Simulation summary

Q: What does vdW-DF-C09 give for a slab cut parallel to the (010) plane of LaYIrGa (~10 Å thick, indexed on the ordered crystal's axes, outermost Ga replaced by Sn)?
A: The E_vac − E_F is 2.7 eV.

Q: What does r²SCAN give for neutral Vac_S (2-fold site) in In5As3S3 [Pm] (33-atom supercell)?
A: The mean outward displacement of first-shell atoms from the defect site is -0.320 Å and the largest displacement of a host atom is 0.421 Å.

Task: estimate the r²SCAN result for a (101)-oriented BaScAs surface [P4/nmm] (7.9 Å thick film).
Answer: E_vac − E_F 2.3 eV

Q: What does r2SCAN+rVV10 give for Ni_Au in La2Au [Pnma] (1-in-8 replacement)?
A: The average DOS within approximately ±0.4 eV of the Fermi level is 0.893 states/eV per atom.

Task: estimate the LDA result for Sr3PbO4 [Pm-3m].
Answer: computed energy gap 1.6 eV

Task: estimate the LDA result for Sr2PdAu5Ga2 [P4mm] (remark: doubtful: it includes the strain energy of another functional's geometry).
Answer: heat of formation -0.6 eV atom⁻¹

Q: What does TPSS give for a neutral Cr-on-Mn antisite in CrMn2Si [P4/mmm] (32-atom cell)?
A: The average DOS within approximately ±0.4 eV of the Fermi level is 0.742 states/eV per atom.

Task: estimate the PET-MAD-S 1.6 (machine-learned potential) result for neutral Ne_i in La2HfZrPt2 [C2/c] (24-atom supercell, referenced to the pure elements).
Answer: ΔE_f 1.8 eV

Task: estimate the PBEsol+U result for a (100)-oriented melilite-type Ba2CuGe2O7 surface (12.7 Å thick film) (remark: doubtful: it includes the strain energy of another functional's geometry).
Answer: γ_surf 1.5 J m⁻²

Q: What does GGA-PBEsol give for CdHgGeSiP4 [I-4]?
A: The c33 is 106.5 GPa, the c44 is 52.67 GPa, the highest zone-center phonon frequency of the computed cell is 457.1 cm-1, the energy of mixing ΔE_mix (reference states: Cd2GeSiP4 and Hg2GeSiP4, both in space group I-4) is -0.003 meV per atom, the ν (Hill average) is 0.285 and the longitudinal sound velocity v_l (polycrystalline) is 5.040 km/s.

Q: What does HSE06 give for Na2BaSrB2O6 [Cm]?
A: The computed energy gap is 5.4 eV.

Task: estimate the BEEF-vdW result for a (010)-oriented SrMgAu surface [Pnma] (6.7 Å thick film).
Answer: computed energy gap 0.0 eV

Task: estimate the r²SCAN result for Zn_Mg in Rb2MgMnF6 [P4/mmm] (1-in-4 replacement) (remark: not the ground state).
Answer: substitution energy 3.6 eV

Task: estimate the MS1 result for Sn_Mg (11-fold site) in Mg4Ag2Cu [R-3m] (1-in-16 replacement).
Answer: average DOS within approximately ±0.4 eV of the Fermi level 0.321 states/eV per atom

Q: What does PET-OMAD-S (machine-learned potential) give for Ta3V2C5 [I4/mmm]?
A: The cell volume per atom is 10 Å3/atom.

Q: What does PET-OMat-S (machine-learned potential) give for Pt2Te2Se5S3 [P1] (remark: doubtful: it includes the strain energy of another functional's geometry)?
A: The heat of formation is -0.1 eV atom⁻¹.

Task: estimate the r²SCAN result for a slab cut parallel to the (010) plane of Fe2CoPt3 (film thickness ca. 11 Å, Miller indices {110} in the underlying tetragonal lattice, Mn substitution at the outermost Fe positions).
Answer: average DOS within approximately ±0.2 eV of the Fermi level 0.560 states/eV per atom, degree of spin polarisation around E_F -47.00 % and largest on-site spin moment 4.359 μB

Q: What does r²SCAN give for a (110)-oriented CaZn2Al2 surface [P4/nmm] (4.1 Å thick film)?
A: The γ_surf is 1.0 J m⁻².

Q: What does vdW-DF2 give for Te_S (6-fold site) in ikunolite (Bi4S3) (1-in-12 replacement) (remark: doubtful: it includes the strain energy of another functional's geometry)?
A: The substitution energy is 1.1 eV.

Task: estimate the GGA-PBEsol result for a (010)-oriented CrRu5 surface [Cm] (4.0 Å thick film).
Answer: γ_surf 3.5 J m⁻²

Q: What does SCAN+rVV10 give for the (10-10) surface of kotulskite (PdTe) [P63/mmc] (7.2 Å film)?
A: The γ_surf is 0.6 J m⁻².

Task: estimate the PET-MAD-S 1.6 (machine-learned potential) result for Ca3TaNb3N8 [R-3m].
Answer: modulus of rigidity (Hill average) 125.1 GPa, Young's modulus (Voigt–Reuss–Hill average) 306.6 GPa, c11 406.5 GPa, c12 106.9 GPa, c13 88.28 GPa and c33 310.9 GPa

Q: What does GGA-PBEsol give for neutral Sn_S in CuSn2SeS3 [R-3m] (28-atom supercell)?
A: The average DOS within approximately ±0.4 eV of the Fermi level is 0.290 states/eV per atom.

Task: estimate the SOGGA11 result for neutral Vac_Ca (14-fold site) in Ca9Sn3O2 [P-3m1] (28-atom supercell, referenced to the pure elements) (remark: doubtful: it includes the strain energy of another functional's geometry).
Answer: ΔE_f 1.0 eV

Task: estimate the GGA-PBEsol result for neutral Ir_Pt in IrPt3 [Pm-3m] (supercell size: 32 atoms, chemical potential limit: Ir-rich).
Answer: ΔE_f 0.2 eV

Q: What does r2SCAN+SOC give for Te_As (site 3 of 3) in Sc6PAs5 [C2/m] (1-in-20 replacement)?
A: The average DOS within approximately ±0.4 eV of the Fermi level is 0.129 states/eV per atom.

Q: What does r2SCAN+D4 give for Mg4Hg6Zn4SbTe13 [P1]?
A: The computed widest band gap in the vicinity of the Fermi level is 0.727 eV and the computed occupied-unoccupied gap is 0.000 eV.

Task: estimate the r²SCAN result for a (100)-oriented NbPtPd4 surface [Cmmm] (7.8 Å thick film).
Answer: E_vac − E_F 4.8 eV

Q: What does HSEsol give for the (001) surface of ε-Cu3Sn [Pmmn] (4.8 Å film) (remark: doubtful: it includes the strain energy of another functional's geometry)?
A: The γ_surf is 1.0 J m⁻².

Q: What does r²SCAN give for Zr3Sn [Pm-3m]?
A: The cell volume per atom is 22 Å3/atom.
Experimentally, Zr3Sn (Pm-3n) has a volume of 22.31 Å³/atom (diffraction).

Q: What does GGA-PBEsol give for GdV4Mn3O12 [Im-3]?
A: The unit-cell parameter a is 7.361 Å.

Task: estimate the WC result for the (100) surface of BeZn3Se4 [I-42m] (13.8 Å film).
Answer: electron affinity (EA) 5.0 eV